Calculated properties

HLE17 gives Mn2UGe2 (No. 139) (under biaxial strain of +2.4% in the (001) plane) (remark: doubtful) a magnetization M of 0.79 μB/atom. Experiment gives unstrained Mn2UGe2 (I4/mmm) a saturation moment per atom of 1.23 μB (single crystal, pulsed-field magnetisation along the easy c axis).
DFT (r2SCAN) predicts that Ge3Si2C (No. 8) (under biaxial strain of -1% in the (001) plane) has a lattice parameter along the a axis of 12.15 Å, a lattice constant b of 3.591 Å, a length of lattice vector c of 5.249 Å, a volumetric mass density of 4.573 g/cm³, a mean distance to the closest neighbouring atom of 2.129 Å and a d_min(C–first shell) of 2.008 Å.
DFT (PBEsol) predicts that Au2Pd9W (No. 139) has an atomic volume of 15.0 Å^3/atom.
HSE12s predicts that Al3Pd2Hf3 (No. 189) (-1% axial strain in the [1-100] direction) has a theoretical bandgap energy of 0.00 eV.
MACE-MPA-0 (machine-learned potential) predicts that Bi2CdMgNaRb (No. 25) has a bulk modulus B of 17 GPa.
r2SCAN+D4 predicts that C7H12Cl6N6O6 (No. 5) (pressure: 2 GPa) has a theoretical Eg (direct) of 4.240 eV.
DFT (PBEsol) gives CuK2Rb3AsP (No. 166) (R-3m configuration, 100% heteroatomic pairs) (remark: doubtful) a harmonic mean of the directional hole effective masses of 1.391 m_0.
hybrid DFT (HSE06) gives BiSnAg (No. 107) (remark: doubtful: it includes the strain energy of another functional's geometry) a heat of formation of 0.11 eV atom⁻¹.
SevenNet-0 (machine-learned potential) predicts that HfZn2Se4 (No. 121) has a bulk modulus B of 28 GPa.
SevenNet-0 (machine-learned potential) gives UCr2 (Imma) a lowest ω_opt(Γ) (< 0 if imaginary) of 60.15 cm-1.
HSE06+D3(BJ) predicts that SnPt2SSe5 (Cm) (on the lattice of TiPt2SSe5) has a theoretical bandgap energy of 1.07 eV.
DFT (PBEsol) gives AgEuSeF (No. 129) a lattice parameter along the a axis of 4.055 Å, a length of lattice vector c of 9.109 Å, a volumetric mass density of 7.933 g/cm³ and a mean distance to the closest neighbouring atom of 2.620 Å. Experimentally, it has a = 4.154 Å (powder, Rietveld refinement).
B3LYP gives MoSr3O6 (No. 14) a theoretical bandgap energy of 4.02 eV.
DFT (PBEsol) gives TiSiP (P4/nmm) (+1.5% uniaxial strain along [110]) an atomic volume of 14.5 Å^3/atom.
hybrid DFT (HSE06) predicts that Sr4Li4As3P (No. 6) (pressure: 3 GPa) has a theoretical Eg (direct) of 1.643 eV and a harmonic mean of the directional hole effective masses of 0.327 m_0.
DFT (PBEsol) gives HgCd6S7 (R3m) an atomic volume of 24.9 Å^3/atom.
DFT (r2SCAN) predicts that Ir3Si4 (No. 166) has a heat of formation of -0.57 eV atom⁻¹.
MS-B86bl predicts that ScMnTiSi2 (C2/m) (remark: doubtful: it includes the strain energy of another functional's geometry) has a heat of formation of -0.55 eV atom⁻¹.
hybrid DFT (HSE06) gives TiSc3O (No. 221) (same cell size and shape as Sc3SnO) (remark: doubtful: differences from other cells or methods may come from unequal k-meshes, smearings or other settings) a largest atomic spin magnetic moment of 1.785 μB.
PET-OMat-S (machine-learned potential) gives MnCo3Fe2Ni2 (P-4m2) (remark: not the ground state) a polycrystalline shear modulus in the Voigt-Reuss-Hill approximation of 53.06 GPa, a Hill Young's modulus EH of 141.3 GPa, a c11 of 177.2 GPa, a c12 of 155.1 GPa, a c13 of 112.5 GPa and a c33 of 161.0 GPa.
vdW-DF-cx gives C14H10Cl4FeO2S7 (No. 2) a theoretical bandgap energy of 0.36 eV.
SevenNet-0 (machine-learned potential) gives Sn2GeSi5 (No. 35) a heat of formation of 0.09 eV atom⁻¹.
SevenNet-0 (machine-learned potential) predicts that In3CuSr (No. 107) has a c44 of 9.59 GPa, a Voigt-Reuss-Hill Poisson ratio ν_VRH of 0.386, an isotropic aggregate VP of 2.904 km/s, a vt (polycrystal) of 1.253 km/s and a Debye temperature from elastic constants of 142.9 K.
HSE12s predicts that CaBa3Te2Se2 (No. 6) has a theoretical bandgap energy of 2.30 eV.